DFT results

- BrLiNV (P-6m2), under 6 GPa pressure: PBE+D3(BJ) average volume per atom 11.5 Å^3/atom
- RbHgBr3 (Pm-3m): TPSS average volume per atom 35.9 Å^3/atom
- GaAl2B3N6 (P3m1), +4.5% shear strain between [11-20] and [1-100]: r2SCAN meta-GGA direction-averaged hole mass m_h (harmonic mean) 0.714 m_e, E(ε) − E(0) 5.952 meV/atom, τ 4.698 GPa
- MnSO4 (Cmcm), +2.4% uniaxial strain along [010], other dimensions held: SevenNet-0 (machine-learned potential) E(ε) − E(0) 1.634 meV/atom, uniaxial stress σ (positive in tension) 1.825 GPa
- Mo2NbTi (Imm2), uniaxial strain ε = -0.8% along [100]: GGA-PBE electronic density of states near the Fermi level (within about 0.2 eV) 0.861 states/eV per atom, mean Fermi speed 4.263 10⁵ m/s, E(ε) − E(0) 0.652 meV/atom, uniaxial stress σ (positive in tension) -1.938 GPa
- AlGaO3 (Pm-3m): GGA-PBE formation enthalpy -1.52 eV atom⁻¹
- Co3Fe5 (Im-3m): MACE-MPA-0 (machine-learned potential) average volume per atom 11.7 Å^3/atom
- BaSr2Zr3O9 (P-3m1): GGA-PBE conduction-band effective mass 0.50 m_e
- CeNi4Si (Cmmm): optB86b-vdW calculated band-gap energy 0.00 eV
- OSb2Si2 (Cmc2_1): HSE06@PBE (remark: doubtful: the step to a band edge, which was taken from another method's bands, may not hold here) calculated minimum direct band gap 0.674 eV
- Al5As7GaIn (Cm), uniaxial strain ε = +2% along [010]: GGA-PBE average volume per atom 24.6 Å^3/atom
- TlPbI3 (Cmcm): r2SCAN meta-GGA lowest optical phonon frequency at Γ (imaginary shown as negative) 12.15 1/cm, mean high-frequency relative permittivity 5.878, direction-averaged n(0) 2.424
- B2FeNi (Amm2), uniaxial strain ε = -1.2% along [010]: GGA-PBE electronic density of states near the Fermi level (within about 0.2 eV) 0.402 states/eV per atom, mean Fermi speed 3.279 10⁵ m/s, spin polarization P close to the Fermi level 12.20 %, max. atomic spin moment m_s 1.017 μ_B
- LaYLu2O6 (Pm): SevenNet-l3i5 (machine-learned potential) (remark: without LO-TO splitting) maximum zone-center phonon frequency (no LO-TO splitting) 590 1/cm
- InO3Sc (P6_3/mmc), at the lattice parameters of InGaO3: GGA-PBE lowest optical phonon frequency at Γ (imaginary shown as negative) 68.30 1/cm, mean high-frequency relative permittivity 4.495, direction-averaged n(0) 2.120, birefringence n_∥ − n_⊥ relative to the optic axis -0.014
- InGa3S4 (P3m1), on the lattice of InGa3Se4: PBE+D3 calculated band-gap energy 0.59 eV
- ordered Rb0.6Na0.4Br (I4/mmm): RPBE calculated band-gap energy 3.95 eV
- PbSeSnTe (P4/mmm), uniaxial [001] strain of +3%, laterally clamped: PET-OMAD-S (machine-learned potential) E(ε) − E(0) 9.072 meV/atom, uniaxial stress σ (positive in tension) 3.048 GPa
- NbO2 (niobium dioxide) (C2/m), +0.75% (001) biaxial strain: GGA-PBE average volume per atom 13.9 Å^3/atom; vs observed: unstrained NbO2 (I41/a): volume = 11.68 Å³/atom (diffraction)
- Ag2AlH8Y (I-4): DFT-LDA conduction-band effective mass 0.32 m_e
- CuNiSeTe (R3m): GGA-PBEsol calculated band-gap energy 0.00 eV
- InSbSeTe2, two-dimensional structure: GGA-PBE conduction band minimum below the vacuum level 4.88 eV
- AlCu2InO4 (P-3m1): PBE+D3 elastic tensor component C33 427.1 GPa, elastic tensor component C44 23.14 GPa, ν_VRH 0.352, polycrystalline longitudinal sound velocity 5.920 km/s, v_t (polycrystal) 2.830 km/s, θ_D from elastic constants 414.2 K
- La2O6RuV (P4/mmm): DFT-LDA (remark: doubtful) total magnetic moment per atom 0.09 μ_B/atom